When CdTe (space group P6422) is calculated with r²SCAN and r²SCAN+rVV10 (remark: signs depend on the cell's orientation), the ions' part of the Pockels coefficient (r41) is 1.46 pm/V.

When Zn4Be3Si3O12S (space group P-43n) is calculated with r²SCAN, the largest longitudinal e is 0.08 C/m², the largest longitudinal d is 0.6 pC/N, the largest shear d is 1.0 pC/N, the size of hydrostatic d is 0.0 pC/N, the largest longitudinal g is 10.3 mV m/N and the largest thickness coupling k2 is 0.0 %.

We ran r²SCAN+SOC on orthorhombic Cu2GeSe3 (space group Imm2) (remark: The undoped crystal's own electrons and holes change the coefficient by 10 μV/K or more up to 10²¹ per cm³ at 300 K, up to 10²¹ at 600 K and up to 10²¹ at 900 K, and the second set's often at heavier doping and lower temperature too. Those values, of which some even have their sign reversed, hang on the overlap, and on giving electrons and holes the same relaxation time. r2SCAN can close a real gap) and found that its undoped conductivity over relaxation time (c, 300 K) is 17 ×10¹⁸ per Ω m s, its undoped conductivity over relaxation time (c, 600 K) is 19 ×10¹⁸ per Ω m s and its undoped conductivity over relaxation time (c, 900 K) is 22 ×10¹⁸ per Ω m s.

We ran r²SCAN+rVV10 on monoclinic CeSe2Br2 (space group C2/m) (temperature: 300 K) and found that its lattice thermal conductivity is 0.79 W/(m K), its isotopically pure lattice thermal conductivity is 0.79 W/(m K), its lattice thermal conductivity in 100 nm grains is 0.63 W/(m K), its lattice thermal diffusivity is 0.61 mm²/s, its isochoric heat capacity is 1.29 MJ/(m³ K) and its heat capacity weighted anharmonic linewidth percent of frequency is 3.6.

We ran r²SCAN+rVV10 on BaSr5S6 (space group C2/m) (at 300 K) and found that its lattice thermal conductivity is 6.7 W/(m K), its isotopically pure lattice thermal conductivity is 6.7 W/(m K), its lattice thermal conductivity in 100 nm grains is 3.6 W/(m K), its lattice thermal diffusivity is 4.8 mm²/s, its isochoric heat capacity is 1.40 MJ/(m³ K) and its heat capacity weighted anharmonic linewidth percent of frequency is 1.2.

Experimentally, PtBi (P63/mmc) has an electron–phonon coupling constant of 0.5264 (single crystal, by McMillan's formula, McMillan relation from measured Tc and calorimetric Debye temperature). We ran PBEsol+SOC on NiAs-type PtBi (space group P63/mmc) and found that its plasma energy is 6.4 eV, its root mean square Fermi speed is 0.86 ×10⁶ m/s, its states of both spins at Fermi level is 0.47 per eV per atom, its electron phonon coupling lambda is 0.52, its transport electron phonon coupling is 0.52 and its phonon energy below which half of the transport coupling lies is 7.7 meV.

We ran HSE on tetragonal zinc gallium aluminum telluride (ZnGaAlTe4) (space group I-4) and found that its electronic permittivity is 7.79, its refractive index is 2.79, its birefringence is 0.026, its reflectance below the gap is 0.223 and its electronic polarisability is 35.1 Å³ per formula unit.

When hexagonal samarium iron aluminum sulfide (Sm3FeAlS7) (space group P63) is calculated with r²SCAN, the isochoric specific heat at 298 K is 0.358 J/(g K).

When orthorhombic Ag3TaTe2Se2 (space group Cmm2) is calculated with r²SCAN and r²SCAN+rVV10, the electronic permittivity is 5.98, the ionic permittivity is 0.41, the refractive index is 2.45, the birefringence is 0.062, the reflectance below the gap is 0.176 and the electronic polarisability is 36.3 Å³ per formula unit.

When orthorhombic calcium silver arsenide (CaAgAs) (space group Pnma) is calculated with r²SCAN, the mean phonon frequency (Ca) is 174 cm-1, the mean phonon frequency (Ag) is 80 cm-1 and the mean phonon frequency (As) is 143 cm-1.

We ran r²SCAN on monoclinic Sr2Bi2O2S3 (space group C2/m) and found that its rms displacement at 298 K (O, a) is 0.104 Å, its rms displacement at 298 K (O, b) is 0.099 Å, its rms displacement at 298 K (O, c) is 0.099 Å, its rms displacement at 298 K (S, a) is 0.113 Å, its rms displacement at 298 K (S, b) is 0.107 Å and its rms displacement at 298 K (S, c) is 0.149 Å.

When holes in monoclinic bismuth selenide (Bi2Se3) (space group C2/m) is calculated with r²SCAN+SOC (remark: The undoped crystal's own electrons and holes change the coefficient by 10 μV/K or more up to 10¹⁹ per cm³ at 600 K and up to 10²⁰ at 900 K, and the second set's often at heavier doping and lower temperature too. Those values, of which some even have their sign reversed, hang on the gap, and on giving electrons and holes the same relaxation time. r2SCAN usually makes a gap too narrow. HSE06 gives these bands a gap of 0.57 eV), the highest power factor over relaxation time (300 K) is 14 ×10¹⁰ W/(m K² s), the highest power factor over relaxation time (600 K) is 34 ×10¹⁰ W/(m K² s) and the highest power factor over relaxation time (900 K) is 48 ×10¹⁰ W/(m K² s).

We ran r²SCAN on trigonal EuCrTeO6 (space group P-31c) (temperature: 600 K) and found that its lattice thermal conductivity (a) is 4.6 W/(m K), its lattice thermal conductivity (b) is 4.6 W/(m K) and its lattice thermal conductivity (c) is 3.5 W/(m K).

When InGaO3 II is calculated with HSE, the electronic permittivity is 3.86, the refractive index is 1.96, the birefringence is 0.028, the reflectance below the gap is 0.106 and the electronic polarisability is 6.70 Å³ per formula unit.

When monoclinic copper gallium aluminum selenide (Cu3GaAl2Se6) (space group C2) is calculated with r²SCAN, the rms displacement along one axis (Al, 0 K) is 5.2 pm, the rms displacement along one axis (Al, 300 K) is 9.6 pm, the rms displacement along one axis (Cu, 0 K) is 5.4 pm, the rms displacement along one axis (Cu, 300 K) is 12.9 pm, the rms displacement along one axis (Ga, 0 K) is 4.4 pm and the rms displacement along one axis (Ga, 300 K) is 9.8 pm.

When Sr3CuFe2O8 (space group Pmm2) is calculated with r²SCAN+U, the rms displacement along one axis at 298 K (Sr) is 0.079 Å, the rms displacement along one axis at 298 K (Cu) is 0.069 Å, the rms displacement along one axis at 298 K (Fe) is 0.061 Å and the rms displacement along one axis at 298 K (O) is 0.100 Å.